DFT results

magnesium indium sulfide (space group #74)
functional: r²SCAN
unit-cell parameter a: 7.656 angstrom
b-axis length: 7.574 angstrom
unit-cell edge length c: 10.720 angstrom

AlB2-type tantalum diboride
functional: HSE06
unit-cell parameter a: 3.076 angstrom
unit-cell edge length c: 3.310 angstrom
observed: a = 3.078, c = 3.265 Å (AlB2 type)

BiCdO2Cl (space group P21/m)
functional: HSE06
unit-cell parameter a: 6.246 angstrom
b-axis length: 4.173 angstrom
unit-cell edge length c: 7.584 angstrom
unit cell parameter beta: 97.94 °
observed: a = 7.588, b = 4.14, c = 6.059 Å (293 K, powder X-ray diffraction, on the paper's own axes)

GdRh$_{2}$ (space group #227)
functional: r²SCAN+D3
unit-cell parameter a: 7.483 angstrom
observed: a = 7.514 Å (C15 Cu2Mg type)

tantalum tetrachloride (space group #12)
functional: PBEsol
unit-cell parameter a: 12.389 angstrom
b-axis length: 6.721 angstrom
unit-cell edge length c: 8.530 angstrom
unit cell parameter beta: 130.98 °
observed: a = 11.898, b = 6.775, c = 8.145 Å (diffraction cell quoted from ICSD 402406, on the paper's own axes)

calciotantite (CaO$_{11}$Ta$_{4}$)
functional: optB88-vdW
unit-cell parameter a: 6.252 angstrom
unit-cell edge length c: 12.353 angstrom
observed: a = 6.23, c = 12.22 Å (calciotantite)

BaS$_{5}$Sn$_{2}$ (space group #56)
functional: RPBE
unit-cell parameter a: 6.812 angstrom
b-axis length: 10.980 angstrom
unit-cell edge length c: 12.290 angstrom
observed: a = 6.674, b = 10.607, c = 11.394 Å (293 K, diffraction, on the paper's own axes)

kagome-staircase nickel orthovanadate
functional: vdW-DF2
unit-cell parameter a: 6.071 angstrom
b-axis length: 11.685 angstrom
unit-cell edge length c: 8.406 angstrom
observed: a = 5.932, b = 11.385, c = 8.239 Å (299 K, diffraction, on the paper's own axes)